compound & symmetry & case & observed & theory & result \\
\hline
SbMnSe₃ & No. 12 & - & - & rev-vdW-DF2 & ΔEf -0.26 eV atom⁻¹ \\
β-tin Si & I41/amd & - & - & PBE+D3 & lowest zone-center optical phonon frequency (negative if imaginary) 131.4 cm^-1 \\
ZnGePAs & P3m1 & - & - & DFT-PBE & calculated energy band gap 0.00 eV \\
w-BN & P63mc & - & - & DFT-PBEsol & electron band mass 0.41 mₑ \\
In3Ga5Se6S2 & P3m1 & +2% biaxial strain in the (0001) plane & - & rev-vdW-DF2 & volume 26.7 Å3/atom \\
Zn2CrGaO5 & P63/mmc & - & - & PBE+U & largest on-site spin moment 3.040 μ_B \\
In₄GaAl₂P₇ & No. 160 & uniaxially strained by -3% along [0001] & - & DFT-PBEsol & volume 22.8 Å3/atom \\
8H-ZnS & No. 186 & (0001) in-plane biaxial strain of -1.6% & unstrained ZnS (8-layer polytype, P63mc): volume = 19.71 Å³/atom (diffraction) & DFT-PBE & volume 19.7 Å3/atom \\
CdSn₂GeO₄ & No. 8 & - & - & DFT-r2SCAN & electron band mass 0.86 mₑ \\
LaAuSb2 & P4/nmm & - & - & DFT-PBE & electronic density of states near the Fermi level (within about 0.2 eV) 0.297 states/eV per atom \\
NbMoN₂ & No. 164 & - & - & MACE-MPA-0 (machine-learned potential) & C44 157.6 GPa \\
AuGaI₄ & No. 12 & pressure: 3 GPa & - & HSE06+D3(BJ) & calculated direct band gap 1.272 eV \\